With a Pourbaix diagram (r2SCAN+U, with tabulated energies of ions and oxides), we obtain for Ra3BaCo4O12 [Pmm2] (pH: 14) a ΔG<sub>pbx</sub> (pH 14, 1.6 V) of 0.08 eV per atom, a proportion of atoms other than O and H forming aqueous or gaseous species at 1.6 V and pH 14 of 50 % and a volume ratio of oxygen-containing solid products to the parent phase at pH 14 and 1.6 V of 0.4.